Formula, Symmetry, Case, expt., Theory, Remark, Result
rocksalt CTi, -, -1% strain applied along the [111] axis, unstrained CTi (Fm-3m): volume = 10.13 Å³/atom (diffraction), MEAM (force field), -, volume 10.7 Å³ per atom
trigonal BaMg2Sb2, No. 164, -, -, r2SCAN meta-GGA, -, mean electron mass 0.34 electron masses
rhombohedral F2HNa, No. 166, -, "formation enthalpy = -920.5 kJ/mol (298.15 K, evaluated thermochemical table)", DFT (PBEsol), -, energy of formation -2.29 eV per atom
hexagonal Si2Sr, No. 191, -, Si2Sr (P4332): density = 3.401 g/cm³ (X-ray), r2SCAN meta-GGA, -, density 3.505 g/cm³; mean distance to the nearest neighbour 2.685 Å; lattice constant a 4.092 Å; lattice constant c 4.698 Å; mean distance from the Si site to its 3 nearest neighbours 2.362 Å
cubic H2Lu, No. 225, using the LaH2 cell parameters, -, r2SCAN meta-GGA, doubtful, electron-phonon coupling constant λ 1.975; electrons' mean free path at 300 K 1.158 nm
NiAs2, Pa-3, on the lattice of PtAs2, "unstrained NiAs2 (β, rammelsbergite, marcasite type, Pnnm): band gap = 0.05 eV (ceramic, thermal gap, approximate, from data at 400-500 K, resistivity vs temperature)", WC, -, computed band gap 0.00 eV
2H-S2Sn, No. 164, (0001) plane strained biaxially by -0.5%, -, PBE+D3(BJ), -, lowest optical phonon at the zone centre (negative if imaginary) 203.6 cm⁻¹
L12 Ag3Au, No. 221, -, -, PET-OMAD-S (machine-learned potential), -, energy of formation -0.04 eV per atom
3C-CSi, -, -2% strain applied along the [110] axis, "unstrained CSi (3C, F-43m): band gap = 2.36 eV (approximate)", GW (G0W0@PBE), -, computed band gap 2.00 eV
alpha-Ti, P63/mmc, +0.8% biaxial strain in the (0001) plane, unstrained Ti (P63/mmc): volume = 17.66 Å³/atom (diffraction), GFN1-xTB (tight binding), -, volume 18.4 Å³ per atom
tetragonal AlGaN3Sc, No. 107, "[110], [001] shear strain component = +1.5%", -, DFT-LDA, -, hole mass (harmonic mean over directions) 0.315 m_e
rhombohedral As2K4Zn, No. 166, "+2% biaxial strain parallel to (0001), zero out-of-plane strain", -, DFT (PBEsol), without LO-TO splitting, top optical phonon 321 cm⁻¹